Within PET-MAD-S 1.6 (machine-learned potential), rhombohedral H2HfTeO6 (R-3) is found to have a mean atomic volume of 9.1 Å3/atom. In experiments on YNbO4 (C2/c), the volume is 12.22 Å³/atom (diffraction). tetragonal YNbO4 (yttrium niobate) (P-4m2) was studied in SevenNet-0 (machine-learned potential), where its mean atomic volume equals 11.7 Å3/atom. hexagonal Fe3TlTe3 (P6_3/m) (+1% uniaxial strain along [0001]) was studied in hybrid DFT (HSE06), where its calculated bandgap energy equals 0.00 eV. hexagonal ordered Zr0.5Ti0.5N (P-6m2) (started as P-6m2) was studied in DFT-PBE (remark: doubtful), where its Fermi-surface average of vF equals 4.100 10⁵ m/s. Within DFT-PBEsol, tetragonal HfZrC2O8 (I-4m2) (at 3 GPa) is found to have a volumetric change of -1.324 %. In (R-3m) was studied in DFT-PBE, where its ω_max(Γ) of the simulation cell equals 126.4 cm-1. beta-copper pyrophosphate was studied in vdW-DF, where its calculated Eg^dir equals 0.393 eV. Within PET-OMat-S (machine-learned potential), cubic GaB3P4 (P-43m) is found to have a lowest optical-branch frequency at the BZ center (negative for an imaginary mode) of 179.7 cm-1. trigonal ScInAlN3 (P-3m1) (P-3m1 order with 17% unlike pairs) was studied in DFT (r2SCAN), where its mean atomic volume equals 10.8 Å3/atom. FeCo3Ni2 (P3m1) was studied in EAM (force field), where its B0 equals 164 GPa. Within DFT-PBEsol, rhombohedral ordered In0.5Al0.5N (R-3m) is found to have a formation enthalpy of -0.46 eV/atom. hexagonal ordered Sn0.25Ge0.75 (P6_3mc) was studied in DFT-PBEsol (remark: doubtful: it includes the strain energy of another functional's geometry), where its formation enthalpy equals 0.06 eV/atom. tetragonal Zn4SnSiO8 (I-4) was studied in MACE-MPA-0 (machine-learned potential), where its G_VRH equals 33.65 GPa, its E_Hill equals 91.60 GPa, its elastic stiffness coefficient c11 equals 133.5 GPa, its elastic stiffness coefficient c12 equals 98.73 GPa, its elastic stiffness coefficient c13 equals 95.58 GPa and its elastic stiffness coefficient c33 equals 142.9 GPa. trigonal Cr2WHfN4 (P3m1) was studied in PET-OMat-S (machine-learned potential), where its mean atomic volume equals 9.7 Å3/atom. Within TPSS, HfZrTiGeO8 (I-4) (remark: doubtful: it includes the strain energy of another functional's geometry) is found to have a formation enthalpy of -3.00 eV/atom. Within GFN1-xTB (tight binding), trigonal GeSi5C6 (P3m1) (-1.5% biaxial strain in the (0001) plane) (remark: without LO-TO splitting) is found to have a highest Γ-point phonon frequency of 785 cm-1. As measured, unstrained KY2CuS4 (Cmcm) has a volume of 22.50 Å³/atom (diffraction). Within DFT-PBEsol, orthorhombic KY2CuS4 (Cmcm) (+1% biaxial strain in the (001) plane) is found to have a mean atomic volume of 22.2 Å3/atom. Experimentally, C (Fd-3m) at ambient pressure has a volume of 5.67 Å³/atom (293 K, diffraction). diamond (carbon) (at 2 GPa) was studied in DFT-PBE, where its mean atomic volume equals 5.7 Å3/atom. brookite titanium dioxide (-1.5% biaxial strain in the (100) plane) was studied in DFT-PBE, where its lowest optical-branch frequency at the BZ center (negative for an imaginary mode) equals 116.2 cm-1. Within DFT (r2SCAN), tetragonal Au4NCl (I-4m2) (at 8 GPa) is found to have an a of 6.945 angstrom, a lattice constant c of 4.316 angstrom, a crystallographic density Dx of 13.36 g/cm3, an average nearest-neighbor distance of 2.177 angstrom, a smallest first-neighbour distance of chlorine of 2.673 angstrom and a maximum first-shell bond length around chlorine of 2.673 angstrom. orthorhombic Ti3NbSi2Ge2 (Pmmm) (at 4 GPa) was studied in MACE-MPA-0 (machine-learned potential), where its mean atomic volume equals 15.3 Å3/atom. Within MACE-MPA-0 (machine-learned potential), cubic K2AgGaH6 (Fm-3m) is found to have a formation enthalpy of -0.11 eV/atom. Within DFT-PBEsol, rhombohedral Sr2NCl (strontium nitride chloride) (R-3m) (+1% biaxial strain in the (0001) plane) is found to have an elastic strain energy of 1.496 meV/atom and an average in-plane stress (tensile positive) of 1.117 GPa. rhombohedral AgAlC2O6 (R-3) was studied in BLYP, where its average electron effective mass equals 1.12 m₀.